Simulation summary

Within hybrid DFT (HSE06), EuMn$_2$Bi$_2$ (space group P$\bar{3}$m1) (remark: not the ground state) is found to have a volume of 31.0 Å³ per atom. Within PBE0, Ge5SSeTe3 (space group Cm) is found to have a volume of 25.7 Å³ per atom. Li$_3$H$_3$P$_2$ (space group Pm) was studied in DFT-PBEsol, where its volume equals 13.9 Å³ per atom. Within MS1, Sc$_2$SbS (space group C2/m) is found to have a volume of 21.4 Å³ per atom. Within PET-OMAD-S+D3(BJ) (machine-learned potential), Sr$_2$TaNbF$_{14}$ (space group Pm) (biaxially strained by +0.75% in the (001) plane) is found to have a volume of 12.9 Å³ per atom. Rb$_2$AgInBr$_4$ (space group P2/m) was studied in r²SCAN+rVV10+SOC, where its volume equals 34.1 Å³ per atom. Within vdW-DF3-opt2, Cd$_2$Zn$_3$S$_3$Se$_2$ (space group R3m) is found to have a volume of 23.0 Å³ per atom. PdGa$_5$ (space group P$\bar{6}$2m) was studied in BEEF-vdW, where its volume equals 18.0 Å³ per atom. In the lab, PdGa5 (I4/mcm) shows a volume of 17.33 Å³/atom (diffraction).